Computed values

Calculations on Al1 Ga1 Ru2 Ta2 (Amm2) with PBEsol (remark: doubtful: it relaxed to a cell whose proportions differ from the given one's by over 8%) yield a mean density of states in a window of roughly ±0.4 eV centred on EF of 0.610 states/eV per atom.

Calculations on As7 B1 Ga5 In1 (R3m) with PET-OMAD-S (machine-learned potential) yield a C44 of 30.57 GPa, a ν_VRH of 0.276 and an empirically estimated Vickers hardness of 5.336 GPa.

Calculations on a neutral Fe vacancy in Ba3ScFe2O9 (P-3m1) (30-atom cell) with r2SCAN yield a mean density of states in a window of roughly ±0.4 eV centred on EF of 0.234 states/eV per atom, a spin polarization near EF of -80.71 %, a total spin moment per cell of 12 μ_B and a highest spin moment of any atom of 2.414 μ_B.

With mBEEF, we obtain for a neutral Cr-on-Sn antisite (Cr_Sn) in C1 Cr1 Fe2 Sn1 (P4/mmm) (30-atom host supercell, chemical potentials taken from the elemental phases) (remark: doubtful: it includes the strain energy of another functional's geometry) an E_form of 2.23 eV.

Calculations on the (010) surface of Ti2Ni (Cmcm) (8.6 Å film) with LDA (remark: doubtful: it includes the strain energy of another functional's geometry) yield a γ_surf of 2.49 J/m^2.

With PBEsol, we obtain for the In1 O3 Sb1 (11-20) surface (R3m) (8.9 Å slab) an electron affinity of 4.15 eV.

With PET-MAD-S 1.6 (machine-learned potential), we obtain for Al4 As4 Ga1 P1 (Imm2) a polycrystalline shear modulus in the Voigt-Reuss-Hill approximation of 41.38 GPa, a polycrystalline Young's modulus (Hill) of 103.5 GPa, a ν_VRH of 0.251, an empirically estimated Vickers hardness of 6.248 GPa, a polycrystalline longitudinal sound velocity of 5.746 km s⁻¹ and a polycrystalline transverse sound velocity of 3.313 km s⁻¹.

With MS1, we obtain for a neutral missing As atom (v_As) (site 2 of 7) in Al1 As7 In7 P1 (Pmm2) (32-atom host supercell, chemical potentials taken from the elemental phases) (remark: doubtful: it includes the strain energy of another functional's geometry) an E_form of 2.13 eV.

Calculations on a (001) surface slab of Sc1 Si1 Ti1 (thickness t ≈ 7 Å (ordered-cell indices)) with PBEsol yield a mean density of states in a window of roughly ±0.2 eV centred on EF of 0.807 states/eV per atom.

Calculations on a Zr-on-Ti substitution (Zr_Ti) in Ni1 Ti2 W1 (Fm-3m) (substituted fraction x = 1/16) with SOGGA (remark: doubtful: it includes the strain energy of another functional's geometry) yield a ΔE_sub of 0.53 eV.

Calculations on Heusler TaCo2Ga with WC yield a mean density of states in a window of roughly ±0.2 eV centred on EF of 0.422 states/eV per atom, an average band velocity magnitude at EF of 2.948 10⁵ m/s, a spin polarization near EF of 10.78 % and a highest spin moment of any atom of 0.956 μ_B.

With r2SCAN+SOC, we obtain for an In-on-Ge substitution (In_Ge) (9-fold site) in Ba1 Ge4 Pd6 (P-6m2) (substituted fraction x = 1/12) a mean density of states in a window of roughly ±0.4 eV centred on EF of 0.394 states/eV per atom.

Calculations on the Cd1 Co1 O1 S1 (101) surface (P4/nmm) (10.2 Å slab) with HSE06 (remark: doubtful: it includes the strain energy of another functional's geometry) yield a γ_surf of -0.35 J/m^2.

Calculations on the neutral Te self-interstitial (Te_i) in Hf1 Se6 Te2 Zr3 (P3m1) (simulation box of 36 atoms) with TASK yield a mean density of states in a window of roughly ±0.4 eV centred on EF of 0.225 states/eV per atom.

With HSE06, we obtain for the Ga1 Mg1 Sc1 (10-10) surface (P-62m) (12.0 Å slab) a calculated band gap Eg of 0.00 eV.

With HSE12s+SOC, we obtain for a (110) surface slab of In1 Pt2 Sc1 (~7 Å thick, outermost In replaced by Cd) a calculated band gap Eg of 0.00 eV.

Calculations on Co2 Ni1 Si4 Ti2 (P-3m1) with PET-OMat-S (machine-learned potential) yield a C44 of 73.36 GPa and a ν_VRH of 0.318.

With HISS, we obtain for the Cd2 Se1 Te1 (010) surface (Cm) (4.5 Å slab) a calculated band gap Eg of 3.28 eV.

Calculations on a neutral missing Mg atom (v_Mg) in Mg1 S3 Sr2 (P-3m1) (24-atom host supercell, chemical potentials taken from the elemental phases) with vdW-DF2 (remark: doubtful: it includes the strain energy of another functional's geometry) yield an E_form of 5.50 eV.

With r2SCAN-L, we obtain for Ga1 In1 S2 (I4/mcm) a mean density of states in a window of roughly ±0.4 eV centred on EF of 0.107 states/eV per atom.

With PET-OMAD-S (machine-learned potential), we obtain for a neutral missing Mg atom (v_Mg) in Cd2 Mg1 Se1 Te2 (C2) (24-atom host supercell, chemical potentials taken from the elemental phases) an E_form of 2.97 eV.

Calculations on Sn1 Sr2 (Pnma) with r2SCAN yield an atomic volume of 38.3 Å³/atom. Experimentally, it has a volume of 37.95 Å³/atom (diffraction).

Calculations on Hf3 S2 Se3 Ta1 Te3 (Pm) with LDA yield an atomic volume of 23.9 Å³/atom.

With WC, we obtain for the (100) surface of AgCuAu2Sn2 (Immm) (4.0 Å film) (remark: doubtful) an electron work function of 4.09 eV.

Calculations on a neutral Ta vacancy (site 5 of 7) in Ta13Nb3 (Amm2) (32-atom cell, Nb-rich) with PET-MAD-S 1.6 (machine-learned potential) yield an E_form of 2.83 eV.

Calculations on the (10-11) surface of Ir2PdSn4 (R-3m) (3.6 Å film) with r2SCAN yield an electron work function of 4.31 eV.

Calculations on the Ge3 N4 O3 Y2 (100) surface (P-421m) (11.7 Å slab) with HSE06 yield a mean distance to the closest neighbouring atom of 1.872 Å, a slab thickness d between the centres of the outermost atoms of 10.73 Å and a minimum nearest-neighbour distance of 1.740 Å.

Calculations on Co1 Cu4 Ni5 (P4/mmm) with MACE-MPA-0 (machine-learned potential) yield a polycrystalline shear modulus in the Voigt-Reuss-Hill approximation of 76.02 GPa, a polycrystalline Young's modulus (Hill) of 197.8 GPa, a C11 of 294.3 GPa, a C12 of 67.16 GPa, a C13 of 133.8 GPa and a C33 of 232.9 GPa.

Calculations on gamma′-Pt3Al with r2SCAN+SOC yield a mean density of states in a window of roughly ±0.4 eV centred on EF of 0.566 states/eV per atom.

Calculations on a (110) film of CaYS2 (about 11 Å thick ({100} on the underlying cubic axes), with Cd for the outermost Ca) with PBEsol yield a mean distance to the closest neighbouring atom of 2.722 Å, a thickness d from the bottommost to the topmost atom of 8.564 Å and a separation between a replacement atom and the closest atom in the rest of the thin film of 2.763 Å.

Calculations on Sc4Ru3Ga (R-3m) with SevenNet-l3i5 (machine-learned potential) yield an E_form of -0.61 eV atom⁻¹.

Calculations on Ga8 Pt6 Si1 (R-3) with PET-MAD-S 1.6 (machine-learned potential) yield a lowest zone-center optical phonon frequency (negative if imaginary) of 58.15 cm-1.